orthorhombic InCu3O2 (space group Pmma) was studied in GGA-PBE, where its cell volume per atom equals 16.2 Å3/atom.

orthorhombic silicon dioxide (space group Ima2) (+1.6% biaxial strain in the (001) plane) was studied in GGA-PBEsol, where its cell volume per atom equals 18.9 Å3/atom. As measured, unstrained SiO2 (P3221) has a volume of 12.57 Å³/atom (diffraction).

Within GGA-PBEsol, CdZnC4N4S4 (space group I-4) is found to have a cell volume per atom of 20.3 Å3/atom.

Within PBE+D3(BJ), orthorhombic NbWMo2S8 (space group Imm2) (+1.5% biaxial strain in the (010) plane) is found to have a cell volume per atom of 18.0 Å3/atom.

orthorhombic W3Mo2 (space group Fmmm) was studied in SevenNet-l3i5 (machine-learned potential), where its cell volume per atom equals 16.1 Å3/atom.

rhombohedral PbGeBiAs (space group R3m) (-1.5% biaxial strain in the (10-10) plane) was studied in rev-vdW-DF2, where its cell volume per atom equals 28.4 Å3/atom.

monoclinic CrFeV2O8 (space group C2/m) was studied in PBE+U, where its cell volume per atom equals 12.6 Å3/atom.

Within r²SCAN, monoclinic TiTaNbN3 (space group C2) is found to have a cell volume per atom of 10.3 Å3/atom.

α-tungstic oxide (space group P4/ncc) was studied in GGA-PBEsol, where its cell volume per atom equals 13.6 Å3/atom. Experimentally, it has a volume of 13.74 Å³/atom (diffraction).

Within DFT-LDA, orthorhombic Ir6Li6Zn2SnGe (space group Fmm2) is found to have a cell volume per atom of 13.3 Å3/atom.

Within PET-OMat-S (machine-learned potential), monoclinic NiCu3Al3 (space group Cm) is found to have a cell volume per atom of 12.7 Å3/atom.

Pd3P (space group Pnma) was studied in PET-OMAD-S (machine-learned potential), where its cell volume per atom equals 14.2 Å3/atom. Experiment gives it a volume of 14.35 Å³/atom (diffraction).

Within GGA-PBE, tetragonal Rb2HfClI5 (space group I4mm) (at 2 GPa) is found to have a cell volume per atom of 38.0 Å3/atom.

Ni3Cu3In2 (space group Pmm2) was studied in GGA-PBEsol, where its cell volume per atom equals 13.0 Å3/atom.

W3ReS5Se3 (space group P3m1) was studied in GFN1-xTB (tight binding) (remark: doubtful: it relaxed to a cell whose proportions differ from the given one's by over 8%), where its cell volume per atom equals 17.8 Å3/atom.

Within revPBE+SOC, rhombohedral SnSiGe2 (space group R3m) is found to have a cell volume per atom of 26.5 Å3/atom.

Within DFT-LDA, trigonal GaAl3B2N6 (space group P3m1) (at 12 GPa) is found to have a cell volume per atom of 8.5 Å3/atom.

cubic CdZnS2 (space group F-43m) was studied in DFT-LDA, where its cell volume per atom equals 21.5 Å3/atom.

Within GGA-PBE, orthorhombic GaSc3N4 (space group Pmm2) (at 8 GPa) is found to have a cell volume per atom of 12.5 Å3/atom.

monoclinic SnSi2 (space group Cm) (+2.4% uniaxial strain along [100]) was studied in GFN1-xTB (tight binding), where its cell volume per atom equals 24.9 Å3/atom.

Within GFN1-xTB (tight binding), hexagonal B2NP (space group P-6m2) (remark: doubtful: it relaxed to a cell whose proportions differ from the given one's by over 8%) is found to have a cell volume per atom of 11.7 Å3/atom.

cubic Laves phase LuAl2 (space group Fd-3m) was studied in DFT-LDA, where its cell volume per atom equals 18.2 Å3/atom.

Within DFT-LDA, 3R-molybdenum(IV) sulfide (+0.75% biaxial strain in the (0001) plane) is found to have a cell volume per atom of 17.0 Å3/atom. Experiment gives unstrained MoS2 (R3m) a volume of 17.73 Å³/atom (diffraction).

trigonal ZrMoN2 (space group P-3m1) (+2% uniaxial strain along [0001]) was studied in GGA-PBEsol, where its cell volume per atom equals 11.0 Å3/atom.